Calculated properties

Calculations on the (010) face of RbK₂I₃ (rubidium potassium iodide) (space group No. 71) (10.7 Å film) with LDA yield an IP of 5.86 eV.

Calculations on Pd₅PtGe₃ (palladium platinum germanide) (space group No. 38) with PET-OMat-S (machine-learned potential) yield an incompressibility of 151 GPa.

With M06, we obtain for 3R-copper gallium oxide a calculated largest energy gap near the Fermi level of 3.363 eV and a calculated ε(lowest unoccupied) − ε(highest occupied) of 3.363 eV. Experiment gives CuGaO2 (R-3m) a band gap of 2.55 eV (powder, optical absorption).

With HSE06, we obtain for a neutral Ge interstitial in CoNi6Ge4 (space group P3m1) (33-atom cell, from the pure elements) (remark: doubtful: it includes the strain energy of another functional's geometry) a formation energy of -0.31 eV.

Calculations on Cu at the Pt position (site 1 of 4) in Ru-Rh-Pt compound RuRh₄Pt₇ (space group No. 164) (14.3% Cu) with r2SCAN+rVV10 yield a density of electronic states g(E) within roughly 0.4 eV on either side of the Fermi level of 1.390 states/eV per atom.

With HSE06, we obtain for the (112̄0) face of Pd-Au-Bi compound PdAuBi₆ (space group No. 148) (7.0 Å film) (remark: doubtful) a WF of 4.18 eV.

Calculations on the (101̄0) face of Y-Ni-In compound YNiIn (space group No. 189) (6.4 Å film) with r2SCAN+rVV10 yield a WF of 3.07 eV.

With HSE06, we obtain for Ba₃SrNb₂O₉ (barium strontium niobium oxide) (space group No. 164) a calculated largest energy gap near the Fermi level of 4.552 eV and a calculated ε(lowest unoccupied) − ε(highest occupied) of 4.552 eV.

Calculations on Ag2InGaGeO6 (space group C2) with MACE-MPA-0 (machine-learned potential) yield an isotropic shear modulus μ (Hill approximation) of 33.80 GPa, a Young's modulus (Voigt–Reuss–Hill average) of 90.64 GPa, a largest normal-mode wavenumber at the simulation cell's Brillouin-zone center of 593.6 cm^-1, a ΔE_mix vs. C2/m Ag₂In₂GeO₆ and C2/m Ag₂Ga₂GeO₆ of 12.65 meV atom⁻¹, a ν (Hill average) of 0.341 and a longitudinal acoustic velocity (polycrystalline average) of 4.842 km s⁻¹.

Calculations on Zn substituting for Ga (4-fold site) in Sr2Au4Ga3Ge (space group C222) (1 in 9) with r2SCAN yield a density of electronic states g(E) within roughly 0.4 eV on either side of the Fermi level of 0.388 states/eV per atom.

With PBEsol, we obtain for the (110) surface of Ti4RhAg (space group P4/mmm) (4.2 Å film) a surface energy of 2.09 J m-2.

With mBEEF, we obtain for ScNb2Rh9 (space group P4/mmm) (remark: doubtful: it includes the strain energy of another functional's geometry) a formation energy from the elements of -0.65 eV per atom.

Calculations on Pb at the Ga position in Au-Ag-Ga compound Au₃Ag₃Ga (space group No. 176) (1 in 4) with WC yield a density of electronic states g(E) within roughly 0.4 eV on either side of the Fermi level of 0.293 states/eV per atom.

With sX-LDA, we obtain for a CaBiO₂Cl(110) slab (space group No. 11) (10.2 Å film) a calculated min. direct gap of 3.982 eV.

With PET-MAD-S 1.6 (machine-learned potential), we obtain for a neutral Sn vacancy in AgGa6Sn (space group P4/mmm) (32-atom cell, from the pure elements) a formation energy of -0.25 eV.

With MS0, we obtain for a neutral Y vacancy (site 1 of 2) in Y-Au-Ga compound Y₃Au₇Ga₄ (space group No. 2) (28-atom cell) a density of electronic states g(E) within roughly 0.4 eV on either side of the Fermi level of 0.426 states/eV per atom.